First-principles data

Within DFT (r2SCAN), RuCoNiAl3 (space group P4mm) is found to have a volume of 12.2 Å³/atom. sodium lutetium sulfide (NaLuS2) (space group R-3m) (-1.5% isotropic strain within the (0001) plane) was studied in rev-vdW-DF2, where its volume equals 21.0 Å³/atom. In experiments on unstrained NaLuS2 (R-3m), the volume is 21.69 Å³/atom (300 K, diffraction). Within BEEF-vdW, Sn2PbSi (space group P3m1) (external pressure of 3 GPa) is found to have a volume of 32.2 Å³/atom. Within SevenNet-0 (machine-learned potential), Sr3ZnO4 (space group I-42m) is found to have a volume of 17.6 Å³/atom.